Computed values

formula & space group & system & method & remark & result & observed \\
\hline
cubic HfO$_{2}$ & - & - & PBE & - & directionally averaged hole effective mass (harmonic mean) 0.716 m₀; modulus of rigidity (Hill average) 121.5 GPa; isotropic Young's modulus in the Voigt–Reuss–Hill (VRH) scheme 314.5 GPa; elastic constant C$_{11}$ 585.6 GPa; elastic constant C$_{12}$ 89.40 GPa & HfO2 (P21/c): shear modulus 109.2 GPa (powder, sonic resonance at room temperature); HfO2 (monoclinic, P21/c): Young's modulus 240 GPa (298 K) \\
trigonal Mg$_{3}$H$_{4}$O$_{5}$ & P$\bar{3}$m1, no. 164 & under uniaxial strain of +2.4% in the [1$\bar{1}$00] direction & PBEsol+D3 & - & directionally averaged hole effective mass (harmonic mean) 1.186 m₀ & - \\
rhombohedral lithium copper oxide (LiCu$_{3}$O$_{2}$) & R$\bar{3}$m, no. 166 & - & PBE & - & directionally averaged hole effective mass (harmonic mean) 0.552 m₀ & - \\
Na4SSe & P4/mmm & +2% biaxial strain in the (001) plane, other dimensions held & AM05 & doubtful & directionally averaged hole effective mass (harmonic mean) 0.872 m₀ & - \\
trigonal Cs$_{4}$BiSbCl$_{12}$ & P$\bar{3}$m1, no. 164 & - & PBE & doubtful: the gap is so narrow that the bands may be inverted & directionally averaged hole effective mass (harmonic mean) 3.103 m₀ & - \\
tetragonal barium zirconium lead oxide (Ba$_{2}$ZrPbO$_{6}$) & P4/mmm, no. 123 & - & PW91 & - & directionally averaged hole effective mass (harmonic mean) 1.696 m₀ & - \\
LiIn3As2Se2 & P-4m2 & - & PBEsol & - & directionally averaged hole effective mass (harmonic mean) 0.108 m₀; modulus of rigidity (Hill average) 19.18 GPa; isotropic Young's modulus in the Voigt–Reuss–Hill (VRH) scheme 49.93 GPa; elastic constant C$_{11}$ 83.12 GPa; elastic constant C$_{12}$ 20.25 GPa & - \\
tetragonal WTeMo$_{2}$O$_{12}$ & P4, no. 75 & - & PBE & doubtful & directionally averaged hole effective mass (harmonic mean) 1.860 m₀ & - \\
In4TeSeS2 & - & two-dimensional structure & LDA & - & directionally averaged hole effective mass (harmonic mean) 0.245 m₀ & - \\
monoclinic ordered GeS$_{0.5}$Te$_{0.5}$ & Cm, no. 8 & - & WC & doubtful & directionally averaged hole effective mass (harmonic mean) 0.085 m₀ & - \\
rhombohedral ordered In$_{1.5}$Al$_{0.5}$O$_{3}$ & R3, no. 146 & (10$\bar{1}$0) plane strained biaxially by -1.2% & PBE & doubtful & directionally averaged hole effective mass (harmonic mean) 2.455 m₀ & - \\
rhombohedral Mg$_{2}$TiSiO$_{6}$ & R3, no. 146 & (10$\bar{1}$0) biaxial strain, ε$_{∥}$ = +1.6%, ε$_{⊥}$ = 0 & r2SCAN & - & directionally averaged hole effective mass (harmonic mean) 1.619 m₀; ΔE vs. the undeformed cell 5.953 meV/atom; ⟨σ$_{∥}$⟩ (tension positive) 6.626 GPa & - \\
tetragonal LiOH & P4/nmm, no. 129 & (001) biaxial strain, ε$_{∥}$ = +2%, ε$_{⊥}$ = 0 & PBE+D3(BJ) & - & directionally averaged hole effective mass (harmonic mean) 1.851 m₀; ΔE vs. the undeformed cell 1.212 meV/atom; ⟨σ$_{∥}$⟩ (tension positive) 1.787 GPa & - \\
trigonal scandium gallium oxide (ScGa$_{3}$O$_{6}$) & P$\bar{3}$m1, no. 164 & - & PBE & - & directionally averaged hole effective mass (harmonic mean) 0.694 m₀ & - \\
monoclinic indium gallium aluminum nitride (In$_{2}$GaAlN$_{4}$) & Cm, no. 8 & - & BLYP & - & directionally averaged hole effective mass (harmonic mean) 0.328 m₀ & - \\
rhombohedral Al$_{4}$C$_{3}$ & R$\bar{3}$m, no. 166 & (11$\bar{2}$0) plane strained biaxially by +2.4% & PBE & - & directionally averaged hole effective mass (harmonic mean) 0.657 m₀; ΔE vs. the undeformed cell 13.91 meV/atom; ⟨σ$_{∥}$⟩ (tension positive) 7.748 GPa & - \\